| crystal | symmetry | system | method | remark | result | experimental value |
|---|---|---|---|---|---|---|
| Cd₂MgHg₂ZnS₆ | Cm, monoclinic | -1% biaxial strain in the (001) plane | r2SCAN | - | lowest optical phonon at the zone centre (negative if imaginary) 21.09 cm⁻¹ | - |
| B₄P₃Sb | Amm2, orthorhombic | +0.75% uniaxial strain along [001] | HSEsol | - | calculated band gap 0.9 eV | - |
| copper zinc silicon sulfide | Pc, monoclinic | -0.75% biaxial strain in the (001) plane | PET-MAD-S 1.6+D3(BJ) (machine-learned potential) | - | energy relative to the unstrained cell 0.878 meV/atom; mean in-plane stress, positive in tension -1.089 GPa | - |
| Li₂BaTiO₄ | I4̄2m, tetragonal | +1.5% uniaxial strain along [001] | PBEsol | without LO-TO splitting | top optical phonon 714 cm-1 | - |
| InAl₅AsSb₅ | P3m1, trigonal | +3% biaxial strain in the (11-20) plane | PET-MAD-S 1.6 (machine-learned potential) | without LO-TO splitting | top optical phonon 335 cm-1 | - |
| Ta₂HfSiC₄ | P3m1, trigonal | - | SCAN | doubtful: it includes the strain energy of another functional's geometry | energy of formation -0.1 eV/atom | - |
| YZr2N3 | I4/mmm | -1% biaxial strain in the (001) plane | HSE06 | - | lowest optical phonon at the zone centre (negative if imaginary) 179.9 cm⁻¹ | - |
| stannite-type Zn₂CuInS₄ | - | - | r2SCAN | doubtful | mean electronic relative permittivity 6.574; long-wavelength refractive index (mean over directions) 2.564 | - |
| Zn3SSeTe | Cm | +3.38% shear strain between [001] and [010] | PBEsol | - | lowest optical phonon at the zone centre (negative if imaginary) 59.46 cm⁻¹ | - |
| Ba₂AgAs | R3m, rhombohedral | - | WC | - | hole mass (harmonic mean over directions) 0.811 m_e | - |
| GaAl₂N₃ | I4̄m2, tetragonal | -4.5% uniaxial strain along [001] | r2SCAN | - | energy relative to the unstrained cell 11.72 meV/atom; uniaxial stress, positive in tension -7.048 GPa | - |
| ZrNb₂C₂ | Immm, orthorhombic | - | MACE-MPA-0 (machine-learned potential) | without LO-TO splitting | top optical phonon 628 cm-1 | - |
| CsRbLi2Br2Cl2 | Amm2 | - | PBEsol | doubtful: the cell and its end members may not have kept one structure | energy of mixing from CsRbLi2Br4 and CsRbLi2Cl4 in the Amm2 structure 17.36 meV/atom | - |
| CaNiSn₃ | I4mm, tetragonal | - | WC | - | density of states within about 0.2 eV of the Fermi level 0.330 states/eV per atom | - |
| Cs₄SiCN₄ | C2/m, monoclinic | - | r2SCAN | - | mean distance from the Cs site to its first shell of neighbours 3.259 Å | - |
| In2GaAlSb3As | P1 | - | HSE06 | - | highest zone-centre vibration of the computed cell 329.7 cm⁻¹; energy of mixing from In3AlSb3As and Ga3AlSb3As in the Cm structure 2.252 meV/atom | - |
| SrPbP | P4/nmm, tetragonal | at 3 GPa | PET-MAD-S 1.6 (machine-learned potential) | without LO-TO splitting | top optical phonon 338 cm-1 | - |
| RbBrF₂ | R3̄m, rhombohedral | -2.25% biaxial strain in the (0001) plane | PBEsol | without LO-TO splitting | top optical phonon 458 cm-1 | - |
| CaMgAsN3 | P21 | - | PET-OMat-S (machine-learned potential) | - | energy of formation -0.6 eV/atom | - |
| MgZn2STeSe | C2 | - | PET-MAD-S 1.6 (machine-learned potential) | - | transverse speed of sound in a polycrystal 2.372 km/s; elastic Debye temperature 271.1 K | - |
| BaSrSe2O6 | R-3 | +1% uniaxial strain along [1-100] | r2SCAN | - | calculated smallest direct gap 4.998 eV | - |
| ZnNi₂Ga | P4/mmm, tetragonal | - | HSE06 | - | lowest optical phonon at the zone centre (negative if imaginary) 157.2 cm⁻¹ | - |
| Hf₃Ti₂In | Cmmm, orthorhombic | at 3 GPa | PBEsol | without LO-TO splitting | top optical phonon 224 cm-1 | - |
| In2S | C2/m | - | PBEsol | - | volume 25 Å³/atom | - |
| Ba₂CdH₆ | P3̄m1, trigonal | - | TM | - | hole mass (harmonic mean over directions) 0.617 m_e | - |
| Hg₆SSe₂Te₃ | Pm, monoclinic | - | r²SCAN+rVV10 | - | energy of formation -0.2 eV/atom | - |
| VMnCd | I4mm, tetragonal | - | LAK | - | density of states within about 0.2 eV of the Fermi level 0.420 states/eV per atom; mean Fermi velocity 2.156 10⁵ m/s | - |
| RaSrSTe | R3m, rhombohedral | +2% uniaxial strain along [0001] | PBEsol | without LO-TO splitting | top optical phonon 176 cm-1 | - |
| L12 FePt3 | Pm-3m | -0.8% biaxial strain in the (001) plane | r²SCAN+rVV10 | not the ground state | density of states within about 0.2 eV of the Fermi level 0.748 states/eV per atom; mean Fermi velocity 4.211 10⁵ m/s; spin polarisation near the Fermi level -26.11 %; largest spin moment on one atom 3.506 μB | unstrained FePt3 (Pm-3m): ordered moment 3.3 μB (for Fe, neutron diffraction) |
| Zn₃SeTe₂ | P6₃mc, hexagonal | - | GW (G0W0@r²SCAN) | - | calculated smallest direct gap 1.786 eV | - |
| Cr2MoVN4 | P3m1 | +1.6% biaxial strain in the (0001) plane | TM | - | density of states within about 0.2 eV of the Fermi level 0.552 states/eV per atom; energy relative to the unstrained cell 9.157 meV/atom; mean in-plane stress, positive in tension 10.52 GPa | - |
| TiRhAs | F4̄3m, cubic | - | PBEsol | - | energy of formation -0.9 eV/atom | - |